Simulation summary

hieratite (K₂SiF₆) by HSE06@PBE => calculated band gap 9.80 eV; vs measured: optical gap = 9.6 eV (powder, 7.3 K, exciton peak in synchrotron VUV luminescence excitation spectrum)
rutile PbO₂, at a pressure of 3 GPa by WC => V/N 14.4 Å3/atom; vs measured: PbO2 (P42/mnm) at ambient pressure: volume = 13.88 Å³/atom (diffraction)
MoZr₂C₂N in P3m1, trigonal by r²SCAN => near-Fermi-level density of states (DOS, window half-width ≈ 0.2 eV) 0.348 states/eV per atom, G_VRH 164.8 GPa, E_Hill 408.2 GPa, c11 469.0 GPa, c12 147.1 GPa, c13 160.7 GPa
ZnSiN₂ in R-3m, rhombohedral, +3% strain applied along the [1-100] axis by PBEsol => V/N 8.7 Å3/atom
Pt by PBE => V/N 15.6 Å3/atom; vs measured: volume = 15.09 Å³/atom (diffraction)
LiF in Fm-3m, +2% uniaxial strain along [001] by PBEsol => V/N 8.1 Å3/atom; vs measured: unstrained LiF (Fm-3m): volume = 8.17 Å³/atom (diffraction)
TiMoC in I4₁md, tetragonal by r²SCAN => V/N 12.9 Å3/atom
rutile-type SiO₂, at a pressure of 2.5 GPa by TASK => calculated minimum vertical band gap 7.913 eV; vs measured: SiO2 (P42/mnm) at ambient pressure: optical gap = 8.75 eV (single crystal, 290 K, optical absorption threshold)